crystal, symmetry, system, measured, method, remark, result
monoclinic Sn2TiS6, C2/m, -, -, rVV10, without LO-TO splitting, highest zone-center phonon frequency 324 cm-1
rhombohedral Sr2AuO2Cl, R-3m, in the Sr2AuO2Br lattice, -, r2SCAN+D3(BJ), -, static dielectric constant 8
monoclinic LaInSe3, P2_1/m, in the YInSe3 lattice, -, r²SCAN, without LO-TO splitting, highest zone-center phonon frequency 269 cm-1
cubic CsGaH4, F-43m, -, -, LDA, -, static dielectric constant 5
cubic YScZnIn, F-43m, -, -, HSE06, -, calculated band gap 0.0 eV
orthorhombic Ti3In5, Pmmm, -, -, PBEsol, -, volume 19 Å³/atom
rhombohedral B3N2P, R32, -, -, r2SCAN+rVV10, -, volume 12 Å³/atom
trigonal SrLaPt2Ga2, P-3m1, -, -, PBEsol, without LO-TO splitting, highest zone-center phonon frequency 198 cm-1
monoclinic Pb2HgSn3S6, C2/m, -, -, PBEsol, -, formation energy -0.4 eV/atom
hexagonal In5C3N, P6_3mc, -, -, r²SCAN, -, volume 17 Å³/atom
orthorhombic RhPtZnIn, Pmmm, -, -, HSE06, -, formation energy -0.7 eV/atom
monoclinic CsAgAsCl6, C2, -, -, optB88-vdW, -, volume 33 Å³/atom
tetragonal Al2AsSb, I-42d, ε_biax = +2.4% in the (001) plane, -, HSE06, -, calculated band gap 1.6 eV
monoclinic Cs2BaCa2Se4, C2/m, -, -, PBEsol, doubtful, hole mass (harmonic mean over directions) 1.188 m_e
triclinic Mo2O2IBr3, P1, -, -, TM, -, spin polarisation near the Fermi level 0.44 %
rhombohedral zinc(II) oxide, R3m, uniaxial strain ε = +3% along [0001], -, r²SCAN, -, "energy relative to the unstrained cell 5.364 meV/atom; uniaxial stress, positive in tension 5.089 GPa"
hexagonal BaFBr, P-6m2, in the BaFI lattice, "unstrained BaFBr (P4/nmm): refractive index = 1.738 (powder, at 589 nm, in the basal plane, grain immersion in white light)", HSE06+BSE, -, binding energy of the lowest direct exciton 0.685 eV; energy of the lowest bright exciton 4.831 eV; refractive index at 589 nm with excitons 1.875
PtCd2, Fm-3m, -, -, RPA@r2SCAN, -, formation energy -0.2 eV/atom
orthorhombic Sb2Ga2PAs3, Pmm2, -, -, PBEsol, -, formation energy 0.1 eV/atom
tetragonal TaS4, P4/mcc, -, -, WC, -, density of states within about 0.2 eV of the Fermi level 0.235 states/eV per atom
triclinic LaAsS2, P1, in the ScAsS2 lattice, -, r²SCAN, -, calculated band gap 0.2 eV
orthorhombic CoNiFe, Imm2, -, -, PBEsol+DMFT, -, largest lasting moment of a d shell in the paramagnet 1.994 μB; largest instantaneous moment of a d shell 2.479 μB
tetragonal LaPdGeP, P4/nmm, -, -, MACE-MPA-0 (machine-learned potential), -, bulk modulus 80 GPa
trigonal NiCo2Si2, P3m1, -, -, r²SCAN, -, density 6.685 g/cm³; mean distance to the nearest neighbour 2.275 Å; lattice constant a 3.751 Å; lattice constant c 4.744 Å; mean distance from the Si site to its first shell of neighbours 2.410 Å